When ScGa2AlO6 [R3, rhombohedral] is calculated with revPBE, the volume is 10.4 Å³ per atom.

When ordered Si0.5Sn0.5 [Fm-3m, cubic] is calculated with revTPSS (remark: doubtful: it includes the strain energy of another functional's geometry), the ΔE (vs. P-3m1 phase) is 11.72 meV per atom.

We ran DFT-PBEsol on FeCo2Ni4Au [Pmm2, orthorhombic] (-2% (100) biaxial strain) and found that its volume is 11.1 Å³ per atom.

In the lab, unstrained VB (Cmcm) shows a band gap of 0 eV (metallic, no gap). When CrB-type vanadium monoboride (+1.5% (001) biaxial strain) is calculated with DFT-PBEsol, the computed band gap is 0.00 eV.

When GdAgSSe [I41md] is calculated with SevenNet-l3i5 (machine-learned potential), the volume is 24.2 Å³ per atom.

We ran DFT-PBE on W2Cu3Co3 [Amm2, orthorhombic] and found that its density of states within about 0.2 eV of the Fermi energy is 0.874 states/eV per atom.

When NaLiS [P6_3/mmc, hexagonal] is calculated with DFT-PBEsol, the volume is 17.5 Å³ per atom.

We ran DFT-PBE on Fe2CoNi [Cm] (at 10 GPa) and found that its maximum distance from Ni to its first-shell neighbors is 2.543 Å and its volume change is -4.669 %.

When CoPdSi2 [P21] is calculated with PET-OMat-S (machine-learned potential), the volume is 12.6 Å³ per atom.

We ran PBE+D3(BJ) on ordered Hf0.5Ti0.5Cl4 [P2, monoclinic] (remark: doubtful) and found that its directionally averaged hole effective mass (harmonic mean) is 1.941 m_0.

We ran HSE06@PBE on KRbY2Cd2As4 [Cm, monoclinic] and found that its computed lowest direct bandgap is 1.384 eV.

We ran DFT-PBEsol on ordered In0.75Al0.25As [R3m, rhombohedral] (-2.4% (0001) biaxial strain, out-of-plane dimension fixed) and found that its computed lowest direct bandgap is 0.167 eV.

We ran MACE-MPA-0 (machine-learned potential) on Zr2Ni2Ge3Si [Pm, monoclinic] (remark: without LO-TO splitting) and found that its highest optical phonon frequency at Γ is 323 cm⁻¹.

We ran DFT-PBE on a sheet of GaN and found that its computed lowest direct bandgap is 2.636 eV.

We ran PBE+D3(BJ) on CdI2-type platinum diselenide (-1.2% (0001) biaxial strain) and found that its ε⊥ (normal to the (0001) plane) is 1.695 %.

When SiIn [I-4m2, tetragonal] is calculated with PBE+D3(BJ), the density of states within about 0.2 eV of the Fermi energy is 0.473 states/eV per atom and the mean magnitude of the group velocity on the Fermi surface is 10.34 10⁵ m/s.

We ran DFT-r2SCAN on Li2TaNbO6 [R3] and found that its static relative permittivity is 36.9.

We ran DFT-PBE on ordered HfSi0.75Ge0.25 [P2/m, monoclinic] (external pressure of 10 GPa) and found that its density of states within about 0.2 eV of the Fermi energy is 0.378 states/eV per atom.

When InGaAlN3 [P3m1, trigonal] is calculated with DFT (LDA), the computed lowest direct bandgap is 0.958 eV.

When NbSiC2 [P3m1, trigonal] is calculated with SevenNet-l3i5 (machine-learned potential), the volume is 12.4 Å³ per atom.

When cubic zirconium nitride is calculated with revPBE, the density of states within about 0.2 eV of the Fermi energy is 0.344 states/eV per atom and the mean magnitude of the group velocity on the Fermi surface is 9.933 10⁵ m/s.

We ran DFT-PBEsol on In2Ga2P3Sb [Amm2, orthorhombic] (+1% (010) biaxial strain) and found that its maximum distance from P to its first-shell neighbors is 2.607 Å and its ε⊥ (normal to the (010) plane) is -0.623 %.

We ran MACE-MPA-0 (machine-learned potential) on Mn3Co3In2N2 [Pmmm, orthorhombic] (remark: without LO-TO splitting) and found that its highest optical phonon frequency at Γ is 439 cm⁻¹.

As measured, WN (P-6m2) has a volume of 10.23 Å³/atom (diffraction). When tungsten mononitride (WN) [P6_3/mmc, hexagonal] is calculated with PET-OMAD-S (machine-learned potential), the volume is 10.0 Å³ per atom.

When Pt2Pb7Sn [Cm] (-0.5% biaxial strain in the (001) plane) is calculated with PET-OMAD-S (machine-learned potential), the volume is 26.4 Å³ per atom.

We ran DFT-HSE06 on In4Al2As5Sb [Cm, monoclinic] and found that its computed lowest direct bandgap is 0.938 eV.

We ran WC on HfWO5 [Cc, monoclinic] (remark: doubtful: it includes the strain energy of another functional's geometry) and found that its ΔEf is -2.67 eV/atom.

When Pt2AgCu5 [Cmmm, orthorhombic] is calculated with revTPSS (remark: doubtful: it includes the strain energy of another functional's geometry), the ΔEf is -0.07 eV/atom.

When Fe2CoNiB4 [Pm, monoclinic] is calculated with DFT-r2SCAN, the density of states within about 0.2 eV of the Fermi energy is 0.380 states/eV per atom, the spin polarization P close to the Fermi level is -39.74 % and the maximum site-projected spin moment is 1.159 μ_B.

When CoFePtNi9 [P4mm] is calculated with MACE-MPA-0 (machine-learned potential), the volume is 11.5 Å³ per atom.

When PbTiO2Te [I4mm, tetragonal] is calculated with DFT-PBEsol, the ΔEf is -1.58 eV/atom.

We ran DFT-PBEsol on manganese tetraboride (MnB4) [Immm, orthorhombic] (AFM stacking of FM (110) layers) and found that its density of states within about 0.4 eV of the Fermi energy is 0.305 states/eV per atom, its maximum site-projected spin moment is 0.000 μ_B and its energy difference ΔE with respect to the ferromagnetically initialised state is 36.42 meV per Mn atom.